{"compound": "InBrF2", "space_group": "Imma", "method": "HSE06 hybrid DFT", "theoretical least direct gap [eV]": 1.80}
{"compound": "BeZnSi2As4", "space_group": "I-42m", "method": "HSE06 hybrid DFT", "theoretical least direct gap [eV]": 1.34, "theoretical band gap with spin-orbit coupling [eV]": 1.06}
{"compound": "ordered In1.5Ga0.5O3", "space_group": "R-3", "method": "HSEsol", "theoretical least direct gap [eV]": 3.18, "theoretical band gap with spin-orbit coupling [eV]": 3.11, "density [g/cm³]": 7.14}
{"compound": "Cd2AlTaO6", "space_group": "R-3", "method": "HSE06 hybrid DFT", "theoretical least direct gap [eV]": 3.96}
{"compound": "Y3BiO7", "space_group": "Pnma", "method": "HSE06 hybrid DFT", "theoretical least direct gap [eV]": 3.17}
{"compound": "NaYTe2", "space_group": "R-3m", "method": "HSE06 hybrid DFT", "theoretical least direct gap [eV]": 2.97, "theoretical band gap with spin-orbit coupling [eV]": 1.52}
{"compound": "TaO2F", "space_group": "P6/mmm", "method": "HSE06 hybrid DFT", "theoretical least direct gap [eV]": 5.02, "experimental value": "TaO2F (perovskite-type with empty A site, Pm-3m): band gap 4.1 eV (powder, diffuse reflectance)"}
{"compound": "Ca2Mg2ZrSi3O12", "space_group": "I41/acd", "method": "HSE06 hybrid DFT", "theoretical least direct gap [eV]": 4.86}
{"compound": "Sn2O3", "space_group": "R-3", "method": "HSE06 hybrid DFT", "theoretical least direct gap [eV]": 3.49, "theoretical band gap with spin-orbit coupling [eV]": 3.26}
{"compound": "YAlO3", "space_group": "R-3c", "method": "r2SCAN meta-GGA", "theoretical least direct gap [eV]": 5.71}
{"compound": "ZnSiO3", "space_group": "P4/mbm", "method": "HSE06 hybrid DFT", "theoretical least direct gap [eV]": 4.76}
{"compound": "Cu3Nb7O19", "space_group": "P21", "method": "r²SCAN+U", "theoretical least direct gap [eV]": 1.58}
{"compound": "Tl2YScTe4", "space_group": "R-3m", "method": "HSE06 hybrid DFT", "theoretical least direct gap [eV]": 1.17, "theoretical band gap with spin-orbit coupling [eV]": 0.58}
{"compound": "Mg3B2N4", "space_group": "C222", "method": "HSE06 hybrid DFT", "theoretical least direct gap [eV]": 4.23, "density [g/cm³]": 1.90, "energy above competing phases [meV/atom]": 102}
{"compound": "RaSnO3", "space_group": "P63/mmc", "method": "HSE06 hybrid DFT", "theoretical least direct gap [eV]": 3.22}
{"compound": "LaLuO3", "space_group": "R-3", "system": "no spin", "method": "HSE06 hybrid DFT", "theoretical least direct gap [eV]": 4.76, "density [g/cm³]": 7.47, "experimental value": "LaLuO3 (Pnma): optical gap 5.6 eV (at an unstated temperature, on a single crystal)"}